## tetragonal Cu₂InGaSe₄ (space group I4̄2m, No. 121)
DFT (r2SCAN) results
remark: doubtful
lattice thermal conductivity across the c axis at 300 K: 6.954 W/(m K)

## rhombohedral InGa₄Al₂Sb₇ (space group R3m, No. 160)
DFT (r2SCAN) results
remark: doubtful
lattice thermal conductivity across the c axis at 300 K: 20.54 W/(m K)
lattice thermal conductivity along the c axis at 300 K: 12.92 W/(m K)

## tetragonal CaAg₂SnSe₄ (space group I4̄, No. 82)
DFT (r2SCAN) results
remark: doubtful
lattice thermal conductivity across the c axis at 300 K: 0.358 W/(m K)

## CdHgSe2 (space group P3m1), 4 + 4 superlattice
DFT (r2SCAN) results
lattice thermal conductivity across the c axis at 300 K: 0.976 W/(m K)

## Hg2TeSe (space group P-4m2)
DFT-PBEsol results
remark: doubtful; metallic, and in good metals electrons carry most of the heat; the lattice part leaves out scattering by electrons, so may be too high
lattice thermal conductivity across the c axis at 300 K: 0.752 W/(m K)

## trigonal Cd₅HgSe₆ (space group P31m, No. 157)
DFT (r2SCAN) results
remark: doubtful
lattice thermal conductivity across the c axis at 300 K: 1.974 W/(m K)
mean lattice thermal conductivity at 300 K with a single isotope of each element: 2.121 W/(m K)

## hexagonal CdSe
DFT-PBEsol results
remark: doubtful
lattice thermal conductivity across the c axis at 300 K: 7.533 W/(m K)
measured: thermal conductivity = 6.2 W/(m K) (hexagonal, point group 6mm, single crystal, in the basal plane, 293 K)

## trigonal Ge₇Si₉ (space group P3m1, No. 156)
DFT-PBEsol results
remark: doubtful
lattice thermal conductivity across the c axis at 300 K: 63.19 W/(m K)

## TiGeO4 (space group I-4m2), -1.2% biaxial strain in the (001) plane
DFT-PBEsol results
remark: doubtful
lattice thermal conductivity across the c axis at 300 K: 22.92 W/(m K)
mean lattice thermal conductivity at 300 K with a single isotope of each element: 20.05 W/(m K)

## rhombohedral In₂PAs (space group R3̄m, No. 166)
DFT-PBEsol results
remark: doubtful: two programs disagree under PBEsol
lattice thermal conductivity across the c axis at 300 K: 14.30 W/(m K)

## trigonal ScCu₃In₂O₆ (space group P3̄m1, No. 164)
DFT (r2SCAN) results
remark: doubtful
lattice thermal conductivity across the c axis at 300 K: 19.86 W/(m K)

## rhombohedral Ba₂SrB₂O₆ (space group R3̄m, No. 166)
DFT (r2SCAN) results
remark: doubtful
lattice thermal conductivity across the c axis at 300 K: 1.512 W/(m K)

## Cd3S2Se (space group P63mc)
DFT-PBEsol results
remark: doubtful
lattice thermal conductivity across the c axis at 300 K: 8.271 W/(m K)

## anatase TiO2 (space group I41/amd)
DFT (r2SCAN) results
remark: doubtful: two programs disagree under PBEsol
lattice thermal conductivity across the c axis at 300 K: 13.84 W/(m K)
lattice thermal conductivity along the c axis at 300 K: 7.371 W/(m K)
measured: TiO2 (I41/amd): thermal conductivity = 13.9 W/(m K) (film, 345 nm, in the basal plane, 295 K, beam-offset time-domain thermoreflectance), thermal conductivity = 4.3 W/(m K) (film, 345 nm, along c, 295 K, time-domain thermoreflectance)

## trigonal HfSnS₄ (space group P3̄m1, No. 164), 1/1 superlattice
rVV10 results
lattice thermal conductivity across the c axis at 300 K: 11.29 W/(m K)

## tetragonal KLiMgTe₂ (space group I4̄m2, No. 119)
DFT-PBEsol results
remark: doubtful
lattice thermal conductivity across the c axis at 300 K: 1.051 W/(m K)